DFT results

At the DFT-PBEsol level, Ti2HfMoC4 (C2/m) shows a bulk modulus K of 284 GPa.
According to DFT (r2SCAN), Fr2Pt2Br3Cl3 (R-3m) (remark: doubtful: a missing or small moment may come from starting with too little spin, or none) has a density of states N(E) averaged over approximately EF ± 0.2 eV of 0.231 states/eV per atom.
According to mTASK, LaHI2 (R3m) has a calculated Eg (direct) of 4.519 eV.
At the vdW-DF-cx level, WCoY2O6 (R-3) (remark: doubtful: it includes the strain energy of another functional's geometry) shows a formation enthalpy of -2.54 eV per atom.
At the DFT (r2SCAN) level, WCuPb2O6 (C2/m) (remark: doubtful) shows a CBM effective mass of 0.63 m_0.
At the DFT (LDA) level, Sn4Ni2Ag (R-3m) shows a volume per atom of 19.0 Å3/atom.
At the DFT-PBEsol level, Cs2CdZnF6 (Fm-3m) shows a volume per atom of 16.1 Å3/atom.
At the DFT-PBEsol level, In2ScKBr6 (R3) (80% unlike-species pairs, R3 ordering) (remark: doubtful: a label or description may not fit the structure that was computed) shows a calculated bandgap energy of 2.33 eV.
According to DFT-PBEsol, ordered CaS0.8Se0.2 (C2/m) has a formation enthalpy of -2.17 eV per atom.
According to MACE-MPA-0 (machine-learned potential), RuCoCaGe2 (I-4m2) has a G_VRH of 47.48 GPa, a Young's modulus (Voigt–Reuss–Hill average) of 121.8 GPa, an elastic stiffness coefficient c11 of 149.3 GPa, an elastic stiffness coefficient c12 of 59.44 GPa, an elastic stiffness coefficient c13 of 71.64 GPa and an elastic stiffness coefficient c33 of 137.0 GPa.
At the r²SCAN+SOC level, In3GeN (Pm-3m) (under 12 GPa) shows a density of states N(E) averaged over approximately EF ± 0.2 eV of 0.174 states/eV per atom.
At the hybrid DFT (HSE06) level, α-Ga4GeO8 (uniaxially strained by +3% along [010]) shows a calculated Eg (direct) of 4.045 eV.
At the DFT (r2SCAN) level, Pt3PdFe4 (P4mm) shows a net magnetization of 1.74 μB/atom.
At the DFT-PBEsol level, Cu7Rh (P-6m2) shows a formation enthalpy of 0.26 eV per atom.
At the DFT-PBEsol level, ordered Ba0.25Ca0.75S (P4/mmm) shows a ρ of 3.180 g/cm3, an avg. NN distance rNN of 2.813 Å, a unit-cell parameter a of 4.163 Å, a unit-cell parameter c of 11.63 Å and a mean Ca-site bond distance (CN = 6) of 2.914 Å.
At the HSE06+D3(BJ) level, C7H5Br2NO2 (P-1) shows a volume per atom of 12.3 Å3/atom. In experiments on it, the volume is 12.35 Å³/atom (293 K, diffraction).
According to DFT (LDA), PtIrMnTi (Pmmm) has a volume per atom of 13.4 Å3/atom.
According to RPA@r²SCAN, titanium(IV) sulfide (P6_3/mmc) has a formation enthalpy of -1.34 eV per atom. Measurements on TiS2 (P-3m1) find a formation enthalpy of -407.1 kJ/mol (298 K).
According to PET-OMat-S (machine-learned potential), PdSrSe (I4_1md) has a volume per atom of 24.3 Å3/atom.
According to r²SCAN+D4, Al4In2PSb5 (P3m1) has a strong-absorption onset (α = 10 μm⁻¹) of 2.381 eV, a reflectivity at 589 nm of 35.25 %, a real refractive index (589 nm) of 3.908, an extinction coefficient k at 589 nm of 0.235, a real refractive index (193 nm) of 0.951 and an extinction coefficient k at 193 nm of 2.367.
According to DFT-PBEsol, In2ZnCu2Se5 (Cm) has a formation enthalpy of -0.45 eV per atom.
According to DFT (r2SCAN), Ga3NiCo2 (P4/mmm) (biaxially strained by -0.5% in the (001) plane) has a unit-cell parameter a of 2.763 Å, a unit-cell parameter c of 9.148 Å, a ρ of 9.169 g/cm3, an avg. NN distance rNN of 2.472 Å, a distance from gallium to the closest atom in its first coordination shell of 2.462 Å and a d_max from Ga to its first coordination shell of 3.130 Å.
At the PET-OMat-S (machine-learned potential) level, ordered LaP0.2Sb0.8 (I4/mmm) shows a G_VRH of 28.28 GPa, a Young's modulus (Voigt–Reuss–Hill average) of 72.09 GPa, an elastic stiffness coefficient c11 of 88.20 GPa, an elastic stiffness coefficient c12 of 53.13 GPa, an elastic stiffness coefficient c13 of 17.21 GPa and an elastic stiffness coefficient c33 of 127.9 GPa.
According to hybrid DFT (HSE06), ordered K0.5Na0.5Sr0.5Ca0.5Cl3 (R3) (with the lattice vectors of KNaSrCaBr6) has an avg. NN distance rNN of 2.895 Å and a mean Cl-site bond distance (CN = 4) of 3.085 Å.
At the SOGGA level, Cu3SbS4 (P-43m) (-1% biaxial strain in the (110) plane) shows a density of states N(E) averaged over approximately EF ± 0.2 eV of 0.192 states/eV per atom.
At the DFT-PBEsol level, TaTl2RbSe4 (I-42m) shows a CBM effective mass of 1.00 m_0.
At the DFT (LDA) level, Zn2Pd5Cd (P4_2/mmc) (remark: doubtful: it includes the strain energy of another functional's geometry) shows a formation enthalpy of -0.41 eV per atom.
According to DFT (r2SCAN), SnCd2O3 (P-3m1) has a formation enthalpy of -1.08 eV per atom.
According to DFT (r2SCAN), Al4Cu2Fe (R3m) (75% unlike-species pairs, R3m ordering) has a formation enthalpy of -0.19 eV per atom.
According to SOGGA, Cd2TeSO8 (P-4m2) (at 0.5 GPa) (remark: doubtful: the cell may not be fully relaxed) has a volume per atom of 26.6 Å3/atom.
At the DFT-PBEsol level, Co2NbMg (Fm-3m) shows a bulk modulus K of 172 GPa.
According to TASK, rhenium(VI) chloride (P-31m) (biaxially strained by +1% in the (0001) plane) has a density of states N(E) averaged over approximately EF ± 0.2 eV of 0.512 states/eV per atom, a spin polarisation near the Fermi level of 100 % and a maximum site-projected spin moment of 1.128 μ_B.